{"compound": "cubic Ta3Ni9Al4", "space_group": "Pm-3m", "method": "r2SCAN meta-GGA", "formation energy from the elements [eV atom⁻¹]": -0.42}
{"compound": "triclinic Ba2ScCrN4", "space_group": "P-1", "method": "r2SCAN meta-GGA", "formation energy from the elements [eV atom⁻¹]": -1.22}
{"compound": "triclinic NaAuNb4Br4F24", "space_group": "P-1", "method": "rev-vdW-DF2", "formation energy from the elements [eV atom⁻¹]": -2.55}
{"compound": "monoclinic AlSiNSeF2", "space_group": "Cc", "method": "r2SCAN+rVV10", "formation energy from the elements [eV atom⁻¹]": -2.21}
{"compound": "tetragonal Ba2As", "space_group": "I4/mmm", "method": "r2SCAN+rVV10", "formation energy from the elements [eV atom⁻¹]": -1.11}
{"compound": "monoclinic CuBi3", "space_group": "P21/c", "method": "r2SCAN+rVV10", "formation energy from the elements [eV atom⁻¹]": 0.03}
{"compound": "rhombohedral Al3SiBC4", "space_group": "R3m", "method": "r2SCAN meta-GGA", "formation energy from the elements [eV atom⁻¹]": -0.15}
{"compound": "Zn2SiO4 phase III", "method": "HSE06 hybrid DFT", "formation energy from the elements [eV atom⁻¹]": -2.17, "experiment": "Zn2SiO4 (R-3): formation enthalpy = -1636.7 kJ/mol (298 K)"}
{"compound": "monoclinic Li8Mn3Si4O15", "space_group": "Cm", "method": "r2SCAN+U", "formation energy from the elements [eV atom⁻¹]": -2.62}
{"compound": "cubic Co2FeGa", "space_group": "Fm-3m", "method": "GGA-PBEsol", "formation energy from the elements [eV atom⁻¹]": -0.23, "experiment": "formation enthalpy = -103.2 kJ/mol, or -0.2674 eV/atom (powder, 298 K, high-temperature direct synthesis calorimetry)"}
{"compound": "tetragonal SrW2O6", "space_group": "P4/mmm", "method": "r2SCAN meta-GGA", "formation energy from the elements [eV atom⁻¹]": -2.58}
{"compound": "triclinic Cu9Si12CO32F6", "space_group": "P-1", "method": "r2SCAN+U+rVV10", "formation energy from the elements [eV atom⁻¹]": -2.37}